First-principles data

ZnSc2SiO6 [R3, No. 146]
functional: DFT-HSE06
average volume per atom: 10.9 Å^3/atom

1T-SnSe2 [P-3m1, No. 164], +1.5% shear strain between [11-20] and [1-100]
functional: r²SCAN+rVV10
calculated E_g: 0.91 eV
measured: unstrained SnSe2 (1T layered hexagonal (trigonal), P-3m1): band gap = 1.21 eV (77.6 K, scanning tunneling spectroscopy)